Computed values

vanadium oxide VO (space group Pm-3m) | r2SCAN+U+rVV10 | volume 10.5 Å³/atom; vs expt.: VO (Fm-3m): volume = 8.57 Å³/atom (diffraction)
orthorhombic SrCuO2 | r2SCAN+rVV10 | theoretical density 5.41 g/cc | decomposition energy (negative if stable) -4 meV/atom | cohesive energy per atom 4.93 eV/atom; vs expt.: density = 5.32 g/cm³ (single crystal, X-ray density)
iron titanium nitride FeTi3N3 (space group P4/mmm), double counting: following, kelvin: 600 | PBEsol+DMFT at 600 K, paramagnetic | DMFT gap in the paramagnetic phase 0.0 eV
Zr4CdSi2 (space group Cmmm) | DFT (r2SCAN) | magnetic moment per atom 0.00 μB per atom
Cs3 I1 O1 (space group Pm-3m) | DFT (r2SCAN) | theoretical density 4.45 g/cc | cohesive energy per atom 2.61 eV/atom
calcium lead chloride CaPbCl4 (space group I41/amd) | DD-RSH-CAM with spin-orbit coupling | offset of the lowest direct gap above the band gap calculated with DD-RSH-CAM 0.55 eV
PbO (space group Pnma) | hybrid DFT (HSE06) | calculated Eg^dir 2.81 eV; vs expt.: PbO (P4/nmm): smallest direct gap = 2.84 eV (300 K, optical absorption)
strontium europium bismuth oxide Sr2Eu2Bi2O (space group I4/mmm) | DFT (r2SCAN) | magnetic moment per atom 2.00 μB per atom
intermetallic FeRhAl2 (space group I4/mmm) | DFT (r2SCAN) | formation energy -0.68 eV/atom
barium thulium tantalum oxide Ba2TmTaO6 (space group Fm-3m) | DFT (PBE) | formation energy -3.20 eV/atom
As4 Se5 Te1 (space group Cm) | hybrid DFT (HSE06) | calculated energy gap 1.79 eV; vs expt.: As2Se2.5Te0.5 (alloy, amorphous): optical gap = 1.13 eV (298 K, photon energy where absorption coefficient is about 8 cm-1, optical transmission)
strontium calcium oxide Sr2CaO3 (space group C2/c) | DFT (r2SCAN) | theoretical density 4.55 g/cc | decomposition energy (negative if stable) 26 meV/atom | cohesive energy per atom 5.40 eV/atom
iridium oxide Ir3O7 (space group Immm) | DFT (r2SCAN) | formation energy -0.76 eV/atom
vanadium oxide V3O7 (space group C2) | DFT (r2SCAN) (remark: the magnetic order is undecided) | maximum atomic magnetic moment μ_max 0.55 Bohr magnetons | μ_0M_s 0.04 T | energy advantage of parallel spin alignment over the best alternative arrangement 0.0 meV per magnetic atom
Na1 O6 Os1 Te1 (space group P2/c) | r2SCAN+rVV10 | magnetic moment per atom 0.00 μB per atom
YCo2Pb (space group Pmma) | DFT (r2SCAN) | magnetic moment per atom 0.00 μB per atom